First-principles data

NaPSe3 (space group No. 12) by r2SCAN (remark: doubtful) -> electron effective mass m* 1.21 m_0
ordered Hg0.5Zn0.5S (space group No. 115), Cl_{S} center, 1/16 substitution by PET-MAD-S 1.6 (machine-learned potential) -> substitutional energy -0.27 eV
SrMg2Au (space group No. 63), (110)-oriented surface, 16.4 Å thick by r2SCAN+SOC -> work function Φ 3.47 eV
Fr2SnI4 (space group I4/mmm), (100) surface, 6.1 Å film by PBEsol -> surface energy σ 0.06 J m⁻²
Li3AcBi2 (space group No. 164), (11-20)-oriented surface, 7.1 Å thick by PBEsol -> electron affinity 3.57 eV
CaMg2PBi (space group P3m1) by PET-OMAD-S+D3(BJ) (machine-learned potential) -> VRH shear modulus G 31.92 GPa, aggregate Young's modulus Y (VRH) 78.97 GPa, single-crystal elastic constant C11 93.34 GPa, single-crystal elastic constant C12 38.01 GPa, single-crystal elastic constant C13 29.43 GPa, single-crystal elastic constant C33 74.51 GPa
rhombohedral BaBiO3 (space group R-3), Cd substituting for Bi (site 2 of 2), 1 in 6 by PBEsol -> density of states within about 0.4 eV of the Fermi energy 0.088 states/eV per atom
NiAgCu2 (space group R3m), (11-20) surface, 6.6 Å film by PBEsol -> density of states within about 0.2 eV of the Fermi energy 0.681 states/eV per atom, spin polarization near E_F -32.37 %, maximum local spin moment 0.478 Bohr magnetons
Ti2TaMoCo8 (space group Pmm2), Mg substituting for Ti (next to 12 Co, 2 Ta and 2 Ti), 1 in 4 by r2SCAN (remark: doubtful) -> unit-cell parameter a 4.744 Å, lattice parameter b 4.757 Å, c-axis length 6.684 Å, doped-site bond distance d_avg, averaged over the 16 nearest neighbours 2.820 Å, relative change in mean atomic volume 0.290 %
Co2AgAl4 (space group No. 160), Pt_{Co} center (3-fold site), 1/8 substitution by r2SCAN (remark: doubtful: it includes the strain energy of another functional's geometry) -> substitutional energy -1.59 eV
ordered In0.2Al0.8P0.2As0.8 (space group No. 8) by HSE06 -> mean atomic volume 23.4 Å³ per atom
Ge2Sn2STe3 (space group P4mm) by PET-OMat-S (machine-learned potential) -> mean atomic volume 28.7 Å³ per atom
Na2TiTeO6 (space group R-3), neutral Te-on-Ti antisite, 40-atom cell, from the pure elements by r2SCAN+rVV10 -> energy of formation 8.47 eV
MgLa2VO6 (space group No. 148), (11-20)-oriented surface, 11.1 Å thick by HSE06 -> electron affinity 2.94 eV
Ni (space group Fm-3m) by rMS-RPBEl -> density of states within about 0.4 eV of the Fermi energy 1.211 states/eV per atom, spin polarization near E_F -73.34 %, maximum local spin moment 0.719 Bohr magnetons [expt.: ordered moment = 0.62 μB (for Ni, neutron scattering)]
ordered Cd0.375Hg0.375Zn0.25Se (space group No. 35), Sb_{Se} center (next to 2 Cd, 1 Hg and 1 Zn), 1/16 substitution by PBEsol -> substitutional energy 1.83 eV